First-principles data

FeNiB2 in Pmc21, (010) surface, 3.9 Å film by DFT-PBE (remark: doubtful) => density of states within about 0.2 eV of the Fermi level 1.112 states/eV per atom
TiZrSi4(010) surface in Amm2, No. 38, 9.0 Å thick layer by DFT-PBEsol => work function 4.43 eV
4H-carborundum(10-10) surface in P6_3mc, No. 186, d_slab = 10.7 Å, hydrogen termination by HSEsol => ionization potential 5.57 eV
GaAlP2 in Pmn21, neutral Ga vacancy, 32-atom cell, from the pure elements by DFT-PBEsol (remark: doubtful: it includes the strain energy of another functional's geometry) => formation energy 4.72 eV
CuTi2(100) surface in I4/mmm, No. 139, 4.3 Å thick layer by PET-OMat-S (machine-learned potential) => surface energy 1.98 J/m²
Cd2ZnSSe2 in Cm by DFT (LDA) => theoretical widest gap near the Fermi level 0.523 eV, theoretical gap between filled and empty levels 0.523 eV
rhombohedral tungsten(IV) sulfide, freestanding sheet, layer count 2 by rSCAN => theoretical band gap 1.50 eV [experimental value: WS2 (R3m): optical gap 2.0 eV (nanostructure, 1 layer, 295 K, photoluminescence)]
BiSn3Ni3(010) surface in Cm, No. 8, 6.1 Å thick layer by r²SCAN+rVV10 => density of states within about 0.2 eV of the Fermi level 0.600 states/eV per atom
AlGaN2(100) surface in Pmn2_1, No. 31, 6.3 Å thick layer by HSE06@PBE => theoretical smallest direct gap 3.440 eV
Ti2ZrMoHfN5 in Cm, No. 8 by DFT-r2SCAN => volume 10.7 Å³ per atom
WSSe in R3m, No. 160, freestanding sheet, layer count 2 by DFT (LDA) (remark: doubtful) => ionization potential 4.62 eV
VNb2ScB4(010) surface in Amm2, No. 38, 5.0 Å thick layer by DFT-PBE => density of states within about 0.2 eV of the Fermi level 0.851 states/eV per atom